Calculated properties

full-Heusler Pd₂MgSb was studied in r2SCAN, where its dissimilarity of the filled palladium d states to those of copper equals 0.28 eV.
SrAcVTcO6 in P21/m was studied in HSE06, where its Eg (HSE06) equals 1.92 eV.
Within PBE, NaAlTe2 in I4/mcm is found to have a theoretical band-gap energy of 1.30 eV.
stannite-type ZnCu₂GeTe₄ was studied in r2SCAN, where its magnetic moment equals 0.00 Bohr magnetons per atom.
Within r2SCAN, perovskite TiNa₂TeO₆ is found to have a theoretical smallest valence-to-conduction band separation at the same k-point of 2.55 eV.
MnNiTeO₆ in P312, #149 was studied in r2SCAN+U, where its enthalpy of formation equals -1.43 eV atom⁻¹.
Cu₂Pr₄O₇ in C2/m, #12 was studied in r2SCAN, where its enthalpy of formation equals -2.86 eV atom⁻¹.
KLi(OH)₂·H₂O in Cc, #9 was studied in r2SCAN+rVV10, where its enthalpy of formation equals -1.40 eV atom⁻¹.
Ir₂CeB₂ in Fddd, #70 was studied in PBE, where its density equals 12.03 g/cm^3, its energy above the convex hull of competing phases equals -21 meV per atom, its cohesive energy equals 7.02 eV atom⁻¹ and its total DOS at the Fermi energy equals 1.14 per eV per atom.
Within r2SCAN, EuTa3Se6 in P6322 is found to have a maximum local magnetic moment of 6.76 μB, a magnetization of 0.33 T, an absolute DOS spin polarization at EF of 43 % and an energy gain of the FM state over the most stable alternative spin configuration of 0.0 meV per magnetic atom.
Within r2SCAN+U, V₂Fe₃O₈ in C2/m, #12 is found to have an enthalpy of formation of -1.96 eV atom⁻¹.
Within r2SCAN0, rubidium hexafluorostannate in P3̄m1, #164 is found to have an enthalpy of formation of -3.05 eV atom⁻¹.
Within r2SCAN, Al₄Ga₂ZnTi₃ in Cmmm, #65 is found to have a shear modulus of 83 GPa and a Young's modulus of 201 GPa.
Within DD-r2SCANH with spin-orbit coupling, Bi₃SbO₇ in P1̄, #2 is found to have a theoretical band-gap energy of 3.84 eV. Measurements on it find a band gap of 2.71 eV (powder, UV-vis diffuse reflectance).
Mo₂FeMgO₈ in C2/m, #12 was studied in r2SCAN+U, where its enthalpy of formation equals -2.12 eV atom⁻¹.
Within HSE06, Mn₂CO₃F₂ in C2, #5 is found to have a theoretical smallest valence-to-conduction band separation at the same k-point of 4.76 eV.
Rb2HgPdF6 in Fm-3m was studied in HSE06, where its enthalpy of formation equals -2.04 eV atom⁻¹.
ordered ZrBr₀.₅Cl₂.₅ in Amm2, #38 was studied in r2SCAN+rVV10, where its cell volume per atom equals 27.2 Å³/atom.
Pd₂HgLi₂O₄ in C2/m, #12 was studied in PBE, where its enthalpy of formation equals -0.90 eV atom⁻¹.
Within r2SCAN, Sr2Mn2SbAs3 in Imm2 is found to have a magnetic moment of 0.00 Bohr magnetons per atom.
La₃Ge in Cmcm, #63 was studied in r2SCAN, where its theoretical band-gap energy equals 0.00 eV.
Within r2SCAN, Sn₂InK in P2₁2₁2₁, #19 is found to have a theoretical band-gap energy of 0.43 eV.
NaLuC₂O₆ in C2/c, #15 was studied in PBE0, where its theoretical smallest valence-to-conduction band separation at the same k-point equals 7.04 eV, its density equals 4.40 g/cm^3 and its energy above the convex hull of competing phases equals 7 meV per atom.
Within r2SCAN, TaLa₃Sb₅ in P6₃/mcm, #193 is found to have a magnetic moment of 0.00 Bohr magnetons per atom.
InFeCo₂Se₄ in I2₁2₁2₁, #24 was studied in r2SCAN, where its density equals 5.41 g/cm^3, its cohesive energy equals 3.68 eV atom⁻¹ and its total DOS at the Fermi energy equals 0.463 per eV per atom.
RbSnCl3 in R3c was studied in HSEsol, where its enthalpy of formation equals -1.50 eV atom⁻¹.
Within r2SCAN, BaRuH8 in I422 is found to have an enthalpy of formation of -0.33 eV atom⁻¹.
Within r2SCAN, ReOs₂O₆ in P2₁/c, #14 is found to have a density of 11.27 g/cm^3, an energy above the convex hull of competing phases of 117 meV per atom, a cohesive energy of 5.73 eV atom⁻¹ and a total DOS at the Fermi energy of 0.27 per eV per atom.
Li2Mg5B4N8 in C2 was studied in r2SCAN, where its density equals 1.88 g/cm^3 and its cohesive energy equals 4.97 eV atom⁻¹.
cadmoselite (cadmium selenide) was studied in GW (G₀W₀@r2SCAN), where its theoretical band-gap energy equals 1.82 eV. Experiment gives it a band gap of 1.7 eV (hexagonal).
Ir₂RhW₂B₅ in Imm2, #44 was studied in r2SCAN, where its incompressibility equals 311 GPa.
Within r2SCAN+rVV10, SrBeO₄H₄ in Cc, #9 is found to have a magnetic moment of 0.00 Bohr magnetons per atom.